DFT results

DFT (LDA) gives ilmenite NaNbO3 (remark: doubtful: it includes the strain energy of another functional's geometry) an E_f of -2.84 eV atom⁻¹. Experimentally, NaNbO3 (rhombic, Pbcm) has a formation enthalpy of -1325 kJ/mol (298 K).

DFT-PBEsol gives fluorite-type LaH2 (Fm-3m) an E_f of -0.68 eV atom⁻¹. As measured, it has a formation enthalpy of -208 kJ/mol (roughly).

LAK gives Pb4S3Se2Sn (No. 107) (remark: doubtful: it includes the strain energy of another functional's geometry) an E_f of -0.64 eV atom⁻¹.

DFT-PBE predicts that ordered Ta0.5Nb0.5P (No. 156) has an E_f of -0.54 eV atom⁻¹.

SevenNet-l3i5 (machine-learned potential) predicts that MoReS4 (No. 187) (remark: doubtful: it includes the strain energy of another functional's geometry) has an E_f of -0.58 eV atom⁻¹.

DFT-PBE predicts that Al3As4Ga3P2 (No. 8) (remark: doubtful: it includes the strain energy of another functional's geometry) has an E_f of -0.44 eV atom⁻¹.

PBEsol+D3 gives ordered HgS0.6Se0.4 (No. 160) an E_f of -0.20 eV atom⁻¹.

DFT-PBE gives CuNi2 (No. 139) an E_f of 0.03 eV atom⁻¹.